Simulation summary

Co5 Ti1 in Cm, #8 | EAM (force field) | bulk modulus 165 GPa
Br4 Cl2 Pd1 Tl2 in I4/mmm, #139 | DFT-HSE06 | calculated smallest direct gap 1.298 eV
gray arsenic in R-3m, #166, under 1 GPa | r2SCAN+D3(BJ) | volume 21.0 Å³ per atom [experiment: As (R-3m) at ambient pressure: volume 21.33 Å³/atom (78 K, diffraction)]
Co2 Fe2 Mn1 Pd1 in P4mm, #99 | DFT-PBEsol | formation energy 0.00 eV per atom
Co1 Ni1 Si2 V2 in P-4m2, #115, (001) in-plane biaxial strain of +1%, no out-of-plane cell relaxation | DFT-PBEsol (remark: doubtful) | spin polarisation near the Fermi level 33.25 %
CaRu2BGe2 in P4/mmm | DFT-HSE06 (remark: doubtful: it includes the strain energy of another functional's geometry) | formation energy -0.55 eV per atom
Ce4 N4 Pd1 Pt1 in Cmmm, #65 | TASK | density of states within about 0.2 eV of the Fermi level 1.220 states/eV per atom
α-PbO2-type germanium oxide | GLLB-SC | calculated smallest direct gap 4.115 eV [experiment: GeO2 (rutile, P42/mnm): band gap 4.68 eV (10 K, optical absorption)]